vdW-DF2 predicts that gamma-InSe has an average volume per atom of 33.8 Å3/atom.

SevenNet-l3i5 (machine-learned potential) predicts that tetragonal Hf3CO2 (#139) has an average volume per atom of 12.7 Å3/atom.

HISS gives monoclinic SnSi4Ge2C (#8) ((001) biaxial strain, ε = -4.5%) an average volume per atom of 18.0 Å3/atom.

rVV10 gives VNO2F6 (Cmmm) (at 2 GPa) (remark: doubtful: it relaxed to a cell whose proportions differ from the given one's by over 8%) an average volume per atom of 11.6 Å3/atom.

HSE06 predicts that orthorhombic PbGe2 (#44) has an average volume per atom of 28.5 Å3/atom.

PBEsol predicts that WNi4 (I4/m) has an average volume per atom of 11.3 Å3/atom. Experiment gives WNi4 (I4/m) a volume of 11.67 Å³/atom (diffraction).

MS2 predicts that MgPt6Ga (P4/mmm) has an average volume per atom of 14.7 Å3/atom.

PBEsol+D3(BJ) predicts that orthorhombic Ca2AuBi (#71) has an average volume per atom of 24.8 Å3/atom.

HSE06+D3(BJ) gives hexagonal W2P3 (#194) an average volume per atom of 14.7 Å3/atom.

PBEsol gives trigonal KLiPtF6 (#149) an average volume per atom of 15.5 Å3/atom.

r²SCAN predicts that orthorhombic BaCaLa2O5 (#71) has an average volume per atom of 17.3 Å3/atom.

r2SCAN+rVV10 predicts that Zr2As (I4/mmm) (at 4 GPa) has an average volume per atom of 19.0 Å3/atom.